Computed values

CHGNet 0.3.0 (machine-learned potential) run on C15 CaAl₂ finished: average volume per atom = 21.4 Å3/atom; vs experimental value: volume = 21.49 Å³/atom (diffraction)
r²SCAN run on In6Ga2Te7S (Amm2), -2% uniaxial strain along [100] finished: average volume per atom = 31.0 Å3/atom
PBE+D3(BJ) run on ReSTe (P6̄m2, no. 187) finished: magnetization M = 0.06 μ_B/atom
HSE run on PbCd₂S₃ (Imm2, no. 44) finished: calculated E_gap = 2.45 eV
SevenNet-l3i5 (machine-learned potential) run on Ta₂Nb₂CN₃ (P6̄m2, no. 187) finished: average volume per atom = 11.2 Å3/atom
PBE+U run on Na3Fe3TiO8 (P2/m) finished: highest spin moment of any atom = 4.280 μB
r²SCAN run on CdAs (Pbca, no. 61) finished: average volume per atom = 24.0 Å3/atom
PBE+D3 run on RbNa₃O₂ (P6/mmm, no. 191) (remark: doubtful: it includes the strain energy of another functional's geometry) finished: enthalpy of formation = -0.99 eV per atom
GGA-PBE run on BaSrSb4O12 (P2/m), -2.25% biaxial strain in the (001) plane finished: average volume per atom = 15.4 Å3/atom
GGA-PBEsol run on NaZnBO₃ (C2/c, no. 15) finished: enthalpy of formation = -1.94 eV per atom
LDA run on AgAlTe₂ (I4̄2d, no. 122), +0.75% equibiaxial strain in (001) finished: calculated E_gap = 0.81 eV; vs experimental value: unstrained AgAlTe2 (I-42d): band gap = 2.3 eV
GGA-PBE run on LiMg₂Pt (Fm3̄m, no. 225), biaxially strained by +2% in the (111) plane, cell otherwise fixed finished: DOS within ~0.2 eV of E_F = 0.375 states/eV per atom, average band velocity magnitude at E_F = 8.082 10⁵ m/s, energy relative to the unstrained structure = 6.875 meV/atom, mean in-plane stress σ_∥ (positive = tensile) = 3.264 GPa
r²SCAN run on Cu3Au-type Au₃Li finished: average band velocity magnitude at E_F = 8.911 10⁵ m/s, Hill shear modulus = 27.04 GPa, VRH Young's modulus = 75.24 GPa, elastic stiffness coefficient c11 = 139.7 GPa, elastic stiffness coefficient c12 = 103.2 GPa, elastic stiffness coefficient c44 = 35.17 GPa
revPBE run on SrMnPb₂ (P4/nmm, no. 129) finished: DOS within ~0.2 eV of E_F = 0.696 states/eV per atom, highest spin moment of any atom = 3.678 μB
LDA run on MnRu₃B₂C₂ (P6̄m2, no. 187) finished: average volume per atom = 9.2 Å3/atom
GGA-PBEsol run on Fe6CoNi5 (P4/mmm) finished: magnetization M = 1.66 μ_B/atom
LDA run on BaSrO₂ (Imma, no. 74), P1̄ ordering finished: density ρ = 5.753 g/cm^3, average nearest-neighbor distance = 2.614 Å, cell length a = 7.478 Å, b lattice parameter = 10.59 Å, cell parameter along the c axis = 7.494 Å
GGA-PBE run on Mg₃Cd₃Mn₂O₈ (Pmm2, no. 25) (remark: not the ground state) finished: density ρ = 5.810 g/cm^3, average nearest-neighbor distance = 2.178 Å, cell length a = 3.158 Å, b lattice parameter = 9.087 Å, cell parameter along the c axis = 6.455 Å, average of the 6 shortest interatomic distances from the Mn site = 2.252 Å
HSE06@PBE run on LiAlW₂O₈ (P2, no. 3), -0.75% equibiaxial strain in (100) finished: calculated E_gap = 4.87 eV
LDA run on Bi₂Te₃ (R3̄m, no. 166), under 4.5 GPa finished: incompressibility = 67 GPa; vs experimental value: Bi2Te3 (alpha, rhombohedral tetradymite, R-3m) at ambient pressure: bulk modulus = 32.5 GPa
SevenNet-l3i5 (machine-learned potential) run on Hg₂Zn₂SSe₃ (Pm, no. 6) (remark: without LO-TO splitting) finished: top zone-centre optical mode = 267 cm-1
r²SCAN run on Si₂GeO₆ (C222, no. 21), under 5 GPa finished: average volume per atom = 14.0 Å3/atom
GGA-PBE run on InGaAlP3 (Cm) finished: electron effective mass m* = 0.12 m_e
GGA-PBE run on Ba₂HfZrAs₄ (P4mm, no. 99) finished: DOS within ~0.2 eV of E_F = 0.066 states/eV per atom
SevenNet-l3i5 (machine-learned potential) run on Hf3TiO8 (I-42m) finished: average volume per atom = 11.1 Å3/atom
GGA-PBEsol run on K₄AlTaCl₁₂ (R3̄m, no. 166), biaxially strained by +2.4% in the (101̄0) plane, cell otherwise fixed finished: orientationally averaged effective hole mass (harmonic average) = 2.172 m_e, energy relative to the unstrained structure = -0.048 meV/atom, mean in-plane stress σ_∥ (positive = tensile) = 0.454 GPa
GGA-PBEsol run on body-centered cubic Na finished: density ρ = 1.050 g/cm^3, average nearest-neighbor distance = 3.614 Å, cell length a = 4.173 Å, average of the 8 shortest interatomic distances from the Na site = 3.614 Å; vs experimental value: density = 0.97 g/cm³ (β, bcc, 293 K), a = 4.291 Å (bcc, 293 K)
GGA-PBEsol run on ZrVC₂ (P4/mmm, no. 123) finished: N(E_F) = 0.478 states/eV per atom, average band velocity magnitude at E_F = 4.044 10⁵ m/s, Hill shear modulus = 183.2 GPa, VRH Young's modulus = 444.6 GPa, elastic stiffness coefficient c11 = 489.7 GPa, elastic stiffness coefficient c12 = 171.4 GPa
GGA-PBEsol run on ReTcB₄ (C2/m, no. 12), +1.5% equibiaxial strain in (001) finished: longest Re–neighbour distance in the first coordination sphere = 2.277 Å, ε_⊥ (normal to the (001) plane) = -0.711 %
LDA run on Ir4Ni2Ge3 (Amm2) finished: enthalpy of formation = -0.09 eV per atom
GGA-PBEsol run on WMoP₂Cl₂ (P6̄m2, no. 187) (remark: doubtful: it includes the strain energy of another functional's geometry) finished: enthalpy of formation = -0.09 eV per atom
GGA-PBEsol run on HgCr2S4 (Fd-3m) finished: average volume per atom = 18.8 Å3/atom